DFT results

compound & space group & case & functional & remark & result & observed \\
\hline
Ba3Ag7In2 & R-3m & - & PBEsol & - & bulk elastic modulus 51 GPa & - \\
AgBSe$_{2}$ & - & neutral Ag-on-Se antisite defect (3-fold site) in a sheet, 32-atom cell & r2SCAN & - & total magnetization of the cell 1 Bohr magnetons; largest local magnetic moment (spin contribution) 0.165 Bohr magnetons & - \\
VIr7 & Fm-3m & neutral V vacancy, 32-atom cell & r2SCAN & - & average outward displacement of the defect's nearest neighbors 0.021 Å; largest host-atom relaxation distance 0.021 Å & - \\
NbFe$_{4}$Pt$_{5}$ intermetallic & No. 123 & (101)-oriented surface, 10.8 Å film & HSE06 & - & net magnetic moment μ 1.52 μB per atom & - \\
Sn4SbP2 & R-3m & (10-11) surface, 10.5 Å film & HISS & - & electronic DOS in a window of about ±0.2 eV centered on the Fermi energy 0.278 states/eV per atom & - \\
Ti$_{2}$PdCu$_{2}$ intermetallic & No. 129 & neutral Ti-on-Pd antisite defect, 40-atom cell, from the pure elements & PBEsol & - & E$_{form}$ 1.92 eV & - \\
Ta$_{2}$Mo$_{2}$CN (10$\bar{1}$0) & No. 164 & 13.4 Å film & HSE06 & - & electronic DOS in a window of about ±0.2 eV centered on the Fermi energy 0.508 states/eV per atom & - \\
Zr$_{3}$Sn intermetallic & No. 63 & (001)-oriented surface, 10.3 Å film & MGGAC & - & work function Φ 4.18 eV & - \\
LiAgAlGaS4 & I-4 & - & r2SCAN & - & ΔE$_{f}$ -1.07 eV/atom & - \\
Mg$_{3}$Cd$_{3}$STe$_{5}$ & No. 156 & In incorporated on the Cd sublattice (next to 3 S and 1 Te), 1 in 12 & PBEsol & doubtful: the moment doesn't fit the electron count, so bands are partly filled on this k-mesh & total magnetization of the cell 0.556 Bohr magnetons; largest local magnetic moment (spin contribution) 0.115 Bohr magnetons & - \\
ordered KTe$_{0.5}$Se$_{1.5}$ (001) & No. 14 & 12.5 Å film & HSE06 & - & calculated smallest direct gap 2.741 eV & - \\
lanthanum nickel silicide (La$_{2}$Ni$_{3}$Si$_{2}$) & No. 12 & (001)-oriented surface, 5.9 Å film & r2SCAN+rVV10 & - & electronic DOS in a window of about ±0.2 eV centered on the Fermi energy 0.715 states/eV per atom & - \\
CaLa$_{5}$Au$_{6}$ intermetallic & No. 71 & (100)-oriented surface, 7.9 Å film & HSE06 & - & electronic DOS in a window of about ±0.2 eV centered on the Fermi energy 0.642 states/eV per atom & - \\
Mg$_{4}$La$_{5}$Al intermetallic & No. 123 & (110)-oriented surface, 8.2 Å film & BLYP & doubtful: it includes the strain energy of another functional's geometry & E$_{surf}$ 0.65 J m⁻² & - \\
Sr2AgB2S6 & C2/m & - & PET-OMAD-S (machine-learned potential) & - & ΔE$_{f}$ -0.98 eV/atom & - \\
rutile MgF2 & P42/mnm & - & PBEsol & - & Voigt–Reuss–Hill shear modulus 50.61 GPa; modulus of elasticity (Hill average) 129.5 GPa; elastic tensor component C$_{11}$ 132.8 GPa; elastic tensor component C$_{12}$ 88.14 GPa; elastic tensor component C$_{13}$ 62.28 GPa; elastic tensor component C$_{33}$ 195.2 GPa & shear modulus 54.6 GPa (rutile, single crystal, 293 K, Hill average from single-crystal constants, ultrasonic pulse), Young's modulus 114 GPa (298 K, Irtran 1), C11 140.8 GPa (single crystal, 300 K), C12 88 GPa (single crystal), C13 61.5 GPa (tetragonal, single crystal, 298 K), C33 201 GPa (single crystal) \\
Mo$_{4}$Cr$_{2}$S$_{4}$AsSe$_{7}$ & No. 6 & close pair & r2SCAN+rVV10 & doubtful: the moment doesn't fit the electron count, so bands are partly filled on this k-mesh & total magnetization of the cell 8.598 Bohr magnetons; largest local magnetic moment (spin contribution) 2.425 Bohr magnetons & - \\
hafnium niobium tin sulfide (HfNbSn$_{2}$S$_{8}$) & - & neutral Hf-on-Sn antisite defect (site 1 of 2) in a sheet, 36-atom cell & HSE06 & doubtful & work function Φ 5.70 eV & - \\
Ba2CuTeO6 & I4/mmm & Nb substituting for Te, 1 in 4 & r2SCAN & - & doped-site bond distance d$_{avg}$, averaged over the 6 nearest neighbours 2.011 Å & - \\
OsAl & - & (110) film, about 11 Å thick & HSE06 & - & electronic DOS in a window of about ±0.2 eV centered on the Fermi energy 0.726 states/eV per atom & - \\
LaAu$_{2}$ZnGa intermetallic & No. 119 & (100)-oriented surface, 8.6 Å film & HSE06 & - & electronic DOS in a window of about ±0.2 eV centered on the Fermi energy 0.518 states/eV per atom & - \\
ordered Ge$_{0.75}$Si$_{0.25}$ (010) & No. 11 & 11.8 Å film, hydrogen-capped & HSE06 & - & IP 4.69 eV & - \\
ordered Cd$_{0.5}$Zn$_{0.5}$S & No. 26 & - & HSE06 & - & calculated bandgap energy 2.60 eV & - \\
Sc$_{3}$Pt$_{2}$ intermetallic & - & slab model of the (10$\bar{1}$0) surface, about 12 Å thick & LDA & - & electronic DOS in a window of about ±0.2 eV centered on the Fermi energy 0.854 states/eV per atom & - \\
lithium mercury indium sulfide (Li$_{3}$Hg$_{2}$In$_{3}$S$_{8}$) & No. 81 & - & PBEsol & - & bulk elastic modulus 44 GPa & - \\
Au$_{2}$AgAl intermetallic & No. 123 & neutral Ag-on-Au antisite defect, 32-atom cell & AM05 & - & electronic DOS in a window of about ±0.4 eV centered on the Fermi energy 0.290 states/eV per atom & - \\
In$_{2}$Sn$_{5}$ intermetallic & No. 71 & - & PBEsol & - & length of lattice vector a 3.357 Å; lattice parameter b 4.600 Å; c-axis lattice parameter 24.25 Å; density 7.303 g/cm^3; mean distance to the closest neighbouring atom 3.164 Å; shortest interatomic distance d$_{min}$ 3.082 Å & - \\
Ba$_{5}$InAl$_{5}$ intermetallic & No. 187 & - & r2SCAN+D3(BJ)-ATM & - & electronic DOS in a window of about ±0.4 eV centered on the Fermi energy 0.614 states/eV per atom & - \\
cesium magnesium cadmium arsenide (CsMg$_{3}$CdAs$_{3}$) & No. 25 & neutral Cd vacancy, 32-atom cell, from the pure elements & SCAN & doubtful: it includes the strain energy of another functional's geometry & E$_{form}$ 2.23 eV & - \\
RhCo3N & Pm-3m & - & r2SCAN & - & electronic DOS in a window of about ±0.4 eV centered on the Fermi energy 0.864 states/eV per atom; near-E$_{F}$ spin polarization -79.07 %; largest local magnetic moment (spin contribution) 1.831 Bohr magnetons & - \\
BaAuGa$_{2}$ intermetallic & No. 166 & (11$\bar{2}$0)-oriented surface, 8.8 Å film & TM & doubtful: it includes the strain energy of another functional's geometry & E$_{surf}$ 0.80 J m⁻² & - \\
barium scandium oxide (Ba$_{3}$Sc$_{2}$O$_{7}$) & No. 139 & neutral O vacancy (site 3 of 3), 24-atom cell & r2SCAN & - & electronic DOS in a window of about ±0.4 eV centered on the Fermi energy 0.707 states/eV per atom & - \\